Ti2Ru4Ni2Al3Si [I4mm]; DFT-LDA (remark: doubtful: it includes the strain energy of another functional's geometry); formation enthalpy: -0.7 eV/atom
FePdPtV [I-4m2]; DFT (PBEsol) (remark: doubtful); formation enthalpy: -0.3 eV/atom
BaPbSrCaTe4 [P2/m]; HSE06 hybrid DFT; formation enthalpy: -1.5 eV/atom
Co2GeMn [P4/mmm]; r2SCAN meta-GGA; formation enthalpy: -0.2 eV/atom [experiment: Co2GeMn (Fm-3m): formation enthalpy = -127 kJ/mol (give or take 0.031, at 298 K, by direct synthesis calorimetry)]
CoRh [P4mm]; HSE06 hybrid DFT (remark: doubtful: it includes the strain energy of another functional's geometry); formation enthalpy: -0.1 eV/atom
RuB [I41md]; HSE06 hybrid DFT (remark: doubtful: it includes the strain energy of another functional's geometry); formation enthalpy: -0.4 eV/atom
FeNiTi4 [P4/mmm]; OFR2 (remark: doubtful: it includes the strain energy of another functional's geometry); formation enthalpy: -0.3 eV/atom
S4Sb6Se2Te3 [Cm]; r²SCAN+rVV10 (remark: doubtful: it includes the strain energy of another functional's geometry); formation enthalpy: -0.2 eV/atom
epsilon-FeSi-type NiSi; r2SCAN meta-GGA; formation enthalpy: -0.4 eV/atom [experiment: NiSi (Pnma): formation enthalpy = -20.6 kcal/mol (298 K)]
Ag2Al8Cu2NiPt3 [Fmm2]; PET-OMat-S (machine-learned potential); formation enthalpy: -0.4 eV/atom
Mo2S2SeTe [R3m]; DFT-LDA (remark: doubtful: it includes the strain energy of another functional's geometry); formation enthalpy: -0.7 eV/atom
BiPtSe [P2_13]; r2SCAN meta-GGA; formation enthalpy: -0.4 eV/atom
Hf4InN [P2/m]; PET-OMat-S (machine-learned potential); formation enthalpy: -0.7 eV/atom
HgS3Zn2 [R3m]; r2SCAN meta-GGA; formation enthalpy: -0.7 eV/atom
HfTaS2Se2 [C2/m], sheet, 1 layer; r²SCAN+D3(BJ); formation enthalpy: -1.3 eV/atom
AuPt4Sn [P2_1/m]; rMS-RPBEl (remark: doubtful: it includes the strain energy of another functional's geometry); formation enthalpy: -0.2 eV/atom